Computed values

Be2CdZn2S5 (space group R3m) (+3% biaxial strain in the (11-20) plane) was studied in DFT-HSE06, where its lattice constant c equals 47.89 Å, its density equals 3.618 g/cm³, its mean distance to the nearest neighbour equals 2.240 Å, its shortest distance from Be to its first shell of neighbours equals 2.110 Å, its longest distance from Be to its first shell of neighbours equals 2.351 Å and its strain normal to the (11-20) plane equals -2.073 %.

Ti2Se3 (space group R-3c) (+1% biaxial strain in the (0001) plane, other dimensions held) was studied in DFT-r2SCAN, where its computed band gap equals 0.00 eV.

CsTaOBr3Cl (space group P1) was studied in DFT-PBEsol (remark: doubtful), where its mean electron effective mass equals 1.43 electron masses.

Within r2SCAN+D3(BJ), Y2H2Se3S (space group Pm) is found to have a computed band gap of 2.09 eV.

Within DFT-PBEsol, Y4S3O4 (space group Amm2) is found to have a mean electron effective mass of 0.33 electron masses.

LaYCu2O2Te2 (space group P4mm) was studied in DFT-r2SCAN, where its volume equals 19.6 Å³ per atom.

TaW2S4 (space group C2/m) (on the lattice of VW2S4) was studied in DFT-PBEsol (remark: without LO-TO splitting), where its highest zone-center phonon frequency equals 446 cm⁻¹.

Within optPBE-vdW, Cd3ZnSe2Te2 (space group R3m) is found to have a volume of 31.7 Å³ per atom.

Within DFT-PBEsol, BeZn3Te4 (space group P-4m2) (+1.2% biaxial strain in the (100) plane) is found to have a static dielectric constant of 10.9.

Within PET-OMat-S (machine-learned potential), ordered CGe3.5Si1.5 (space group P3m1) is found to have a lowest optical phonon at the zone centre (negative if imaginary) of 43.65 cm⁻¹.

tellurium (space group R-3) (at 1 GPa) was studied in PET-OMAD-S (machine-learned potential), where its volume equals 31.5 Å³ per atom. As measured, Te (P3121) at ambient pressure has a volume of 33.99 Å³/atom (diffraction).

VNb2C2 (space group R-3m) was studied in DFT-r2SCAN, where its computed band gap equals 0.00 eV.